Simulation summary

MgTa2O6 (magnesium tantalate) (space group No. 136), (1 0 0) surface, 7.1 Å thick layer
functional: HSE06@PBE
electron affinity χ: 4.1 eV

BiSbSTe2 (space group No. 160), freestanding sheet, 3L
functional: r2SCAN+D3(BJ)
remark: doubtful
electron affinity χ: 4.0 eV

Pb6S3SeTe2 (1 0 0) surface (space group No. 12), 13.2 Å thick layer
functional: HSE06
electron affinity χ: 3.5 eV

wurtzite gallium phosphide (11-20) surface, 7.8 Å thick layer
functional: PBE
electron affinity χ: 3.8 eV
observed: GaP (cubic, F-43m): electron affinity 4 eV

4H-silicon carbide (10-10) surface, H-terminated 5.3 Å slab
functional: PBEsol
electron affinity χ: 2.1 eV

Pb5Ge3Se8, freestanding sheet
functional: vdW-DF-cx
remark: doubtful
electron affinity χ: 3.0 eV

CuPt-ordered GaInAs2 (space group R3m), (11-20) surface, 6.2 Å film
functional: HSE06
electron affinity χ: 4.4 eV

hexagonal-diamond germanium (0001) surface, H-terminated 6.7 Å slab
functional: rSCAN
electron affinity χ: 4.1 eV

ordered Sn0.5Ge0.5Se0.25Te0.75 (space group No. 6), freestanding sheet, thickness 1 layer
functional: rev-vdW-DF2
remark: doubtful
electron affinity χ: 3.8 eV

Cd2SSe (space group R3m), (11-20) surface, 8.4 Å film
functional: PBE
electron affinity χ: 4.3 eV

InN (indium nitride) (space group No. 216), (1 1 0) surface, 7.1 Å thick layer
functional: PBEsol
electron affinity χ: 4.7 eV
observed: InN (P63mc): electron affinity 5.8 eV (approximate)

Zn3SeTe2 (11-20) surface (space group No. 156), 6.4 Å thick layer
functional: PBEsol+D3
electron affinity χ: 3.7 eV

wurtzite ZnSe (space group P63mc), (11-20) surface, 8.0 Å film
functional: WC
electron affinity χ: 3.7 eV
observed: ZnSe (cubic, F-43m): electron affinity 4.09 eV

Al2O3 (aluminum oxide) (space group No. 148), (11-20) surface, 4.8 Å thick layer
functional: HSE06@PBE
electron affinity χ: 3.1 eV
observed: Al2O3 (phase not stated): electron affinity 1.35 eV

SnPtTe4, thin film exposing the (110) face, ~11 Å thick ({100} of the parent cubic lattice), outermost Pt replaced by Hf
functional: HSE06
electron affinity χ: 4.6 eV

α-PtO2 (space group P-3m1), sheet, 1 layer
functional: HSE06@PBE
electron affinity χ: 4.8 eV

In2Ga2Te3Se, sheet
functional: PBE
remark: doubtful
electron affinity χ: 3.7 eV

rutile hafnia (0 0 1) surface, 9.6 Å thick layer
functional: WC
electron affinity χ: 2.0 eV
observed: HfO2 (phase not stated): electron affinity 2.7 eV

B1 calcium selenide (0 0 1) surface, 5.9 Å thick layer
functional: PBE+D3
electron affinity χ: 2.4 eV
observed: CaSe (Fm-3m): electron affinity 2.32 eV (temperature dependence of conductivity and thermionic emission)

Li2NbBiO6 (11-20) surface (space group No. 148), 5.3 Å thick layer
functional: HSE06@PBE
electron affinity χ: 5.5 eV

ordered Ga0.75Al0.25P0.75As0.25 (0 1 0) surface (space group No. 8), 7.9 Å thick layer
functional: LDA
electron affinity χ: 4.4 eV

LiNbO3-type ZnGeO3 (space group R3c), (11-20) surface, 7.5 Å film
functional: PBEsol
electron affinity χ: 5.7 eV

Mg2SiSe6S (space group R3), sheet, 1 layer
functional: HSE06
remark: doubtful
electron affinity χ: 4.6 eV

In2AlP3 (11-20) surface (space group No. 156), 8.1 Å thick layer
functional: HSE06@PBE
electron affinity χ: 3.8 eV